Simulation summary

r²SCAN+rVV10 run on hexagonal mercuric oxide finished: mean atomic volume = 16.0 Å^3/atom; vs measured: HgO (Imm2): volume = 16.13 Å³/atom (diffraction)
r2SCAN run on Sr2RhRuO6 (R-3), (10-11) surface, ending in half a plane of Rh over O, from the bulk band edges finished: electron affinity (EA) = 3.88 eV
HSE06 run on NaCa2IO6 (P21/c), F on O's site, site 4e at 0.26 0.73 0.43 finished: (+/0) thermodynamic transition level above the valence band edge = 3.11 eV, (+/0) thermodynamic transition level below the conduction band edge = 1.78 eV, (0/-) thermodynamic transition level above the valence band edge = 3.35 eV, (0/-) thermodynamic transition level below the conduction band edge = 1.54 eV
r2SCAN run on Sc₂SnO₂ (I4/mmm), neutral Sc monovacancy, Sc-rich finished: unrelaxed formation energy E_f = 8.15 eV, variation of the total magnetic moment = 0.0 μ_B
r²SCAN+rVV10 on a learned potential's paths run on B3 magnesium telluride, Te diffusion via vacancies, ion charge: -2, path: the easiest finished: E_m = 1.24 eV
r2SCAN run on ordered Sr₁.₅Ca₁.₅Au₂ (Amm2), (001) face, terminated by Au over 2 Ca finished: workfunction = 3.02 eV
r2SCAN run on DyPtP (P6̄m2), (0001) face, terminated by half a layer of Dy over PtP finished: workfunction = 2.30 eV
r²SCAN with HSE06 band edges run on zinc pyroarsenate (C2/c), substitutional N on the O site, Wyckoff position 8f (0.13, 0.5, 0.77), at the chemical potential limit most favorable to the defect finished: defect formation energy at the valence band maximum (q = 0) = 4.41 eV, defect formation energy at the valence band maximum (q = -1) = 6.25 eV
r²SCAN with HSE06 band edges run on Ca3Ge2As4 (P21/c), Ge vacancy, site 4e at 0.21 0.63 0.03, in the growth that favours it most (remark: further charges may be stable) finished: midgap formation energy = 1.43 eV
PBE0 run on ordered Hf₀.₅Zr₀.₅O₂ (Pc), W–La defect pair (W(Hf)–La(Zr)), ordered alloy (remark: some electrons of La_Zr–W_Hf(-5) may be the host's own; La_Zr–W_Hf(-5) may not be converged; some electrons of W_Hf(-4) may be the host's own) finished: binding energy of the complex ((La(Zr)–W(Hf))⁵⁻ from La(Zr)⁻ + W(Hf)⁴⁻, positive = bound) = -0.20 eV
r2SCAN run on 4H-silicon carbide, H–vacancy defect pair (Hᵢ–V(C)) finished: metastable (3+/2+) thermodynamic transition level above the valence band edge = 0.40 eV, metastable (2+/+) thermodynamic transition level above the valence band edge = 0.40 eV
r2SCAN run on hexagonal lanthanum oxide (P3̄m1), H–vacancy defect pair (Hᵢ–V(La)) (remark: the host may rearrange around v_La–H_i(0); the host may rearrange around v_La(-1)) finished: binding energy of the complex ((V(La)–Hᵢ)⁰ from V(La)⁻ + Hᵢ⁺, positive = bound) = 1.34 eV
r²SCAN+rVV10 run on diindium pentatelluride (C2/m), (101̄) face, terminated by half a layer of Te over Te and Te finished: specific surface energy = 0.22 J/m²
r²SCAN with HSE06 band edges run on MgAu₂F₈ (P2₁/c), substitutional Li on the Mg site (remark: further charges may be stable) finished: ZPL (e⁻ capture at q = 0) = 2.49 eV, d_FC (electron capture, initial charge state 0) = 0.74 eV, ⟨ħω⟩ (e⁻ capture, initial q = 0) = 59 meV, lower-bound estimate of the Huang–Rhys parameter S for electron trapping in charge state 0 = 12.4, classical electron capture barrier for charge state 0 = 1.05 eV, PL band maximum ħω_max for radiative capture of a CBM electron in charge state 0 = 1.76 eV
HSE06 run on magnesium sesquicarbide (C2/m), substitutional P on the C site, on the 4i (0.2, 0, 0.24) site (remark: further charges may be stable) finished: (+/-) thermodynamic transition level above the valence band edge = 1.22 eV, (+/-) thermodynamic transition level below the conduction band edge = 1.08 eV
r2SCAN run on Y₅Ru₂O₁₂ (C2/m), (100) face, terminated by Y over Y and 2 O finished: theoretical surface bandgap E_g = 1.26 eV
PBE0 run on monoclinic HfO2 (P21/c), Al on Hf's site next to S on O's site (remark: the host may rearrange around Al_Hf–S_O(+5); Al_Hf–S_O(+5) may not be converged; a level of Al_Hf–S_O may be missing) finished: (5+/3+) thermodynamic transition level above the valence band edge = 1.25 eV
r²SCAN+rVV10 run on MgCdGe₂As₄ (I4̄) finished: mean atomic volume = 24.6 Å^3/atom
r2SCAN run on TiW (Amm2), (100) face, terminated by Ti₃W over TiW₃ finished: workfunction = 4.49 eV
r²SCAN+U+rVV10 run on CoSb₂S₂O₄F₁₂ (P1̄) finished: mean atomic volume = 14.6 Å^3/atom; vs measured: volume = 15.64 Å³/atom (diffraction)
HSE06 run on yttrium thiophosphate (I4₁/acd), substitutional Cr on the Y site, site 8a: 0 0.25 0.38 (remark: further charges may be stable) finished: (0/-) thermodynamic transition level above the valence band edge = 1.39 eV, (0/-) thermodynamic transition level below the conduction band edge = 1.81 eV, (-/3-) thermodynamic transition level above the valence band edge = 3.17 eV, (-/3-) thermodynamic transition level below the conduction band edge = 0.04 eV
r2SCAN run on Ru4Al3B2 (P4/mmm), (100) surface, ending in Ru2Al over Al finished: workfunction = 4.46 eV
r²SCAN+rVV10 run on rocksalt lanthanum arsenide, (111) face, terminated by half a layer of La over As finished: specific surface energy = 1.64 J/m²
HSE06 run on MgZrN₂ (R3̄m), substitutional Er on the Zr site (remark: 4f levels left out) finished: (0/-) thermodynamic transition level above the valence band edge = 0.00 eV, (0/-) thermodynamic transition level below the conduction band edge = 2.04 eV
r²SCAN with HSE06 band edges run on wurtzite ZnO (P63mc), Pm on Zn's site, in the growth that favours it most (remark: further charges may be stable) finished: defect formation energy at the valence band maximum (q = +1) = -1.41 eV, defect formation energy at the valence band maximum (q = 0) = 1.09 eV
r²SCAN with HSE06 band edges run on AgCuCdSiSe₄ (I4̄), substitutional Al on the Si site, at the chemical potential limit most favorable to the defect finished: defect formation energy at the valence band maximum (q = 0) = 0.93 eV, defect formation energy at the valence band maximum (q = -1) = 1.05 eV
r²SCAN+rVV10 run on Te2SO7 (Pmn21), (010) surface, ending in O over S (out of SO2), 2 O (out of SO2), O and 2 Te, from the bulk band edges finished: electron affinity (EA) = 5.17 eV
DD-RSH-CAM run on tetragonal zirconia, Mg interstitial defect (remark: further charges may be stable) finished: zero-phonon line for hole capture in charge state +1 = 5.79 eV, lattice relaxation energy for hole capture by the +1 charge state = 1.06 eV, average phonon energy ⟨ħω⟩ for hole trapping at a defect of charge +1 = 71 meV, Huang–Rhys factor (lower bound) for hole capture in the +1 charge state = 15.0, classical energy barrier for hole capture by multiphonon emission at charge +1 = 5.31 eV, emission peak energy for radiative hole capture in charge state +1 = 4.74 eV
HSE06 run on rutile TiO2 (P42/mnm), Nb on Ti's site (remark: sensitive to the host's soft mode; shallow levels aren't counted) finished: maximum stable charge = 1 e, minimum stable charge = 0 e
HSE06 run on monoclinic gallium oxide, Sn–Be defect pair (Sn(Ga)–Be(Ga)) finished: binding energy of the complex ((Be(Ga)–Sn(Ga))⁺ from Be(Ga)⁰ + Sn(Ga)⁺, positive = bound) = 0.13 eV, binding energy of the complex ((Be(Ga)–Sn(Ga))⁰ from Be(Ga)⁻ + Sn(Ga)⁺, positive = bound) = 0.51 eV
r2SCAN run on Cs₂TcF₆ (P3̄m1), (0001) face, terminated by Cs over 3 F, from the bulk band edges finished: electron affinity (EA) = 2.49 eV
r²SCAN with HSE06 band edges run on bismuth tungstate (Pca2₁), substitutional Pb on the Bi site, site 4a: 0.02 0.08 0 finished: (+/-) thermodynamic transition level above the valence band edge = 1.15 eV, (+/-) thermodynamic transition level below the conduction band edge = 2.21 eV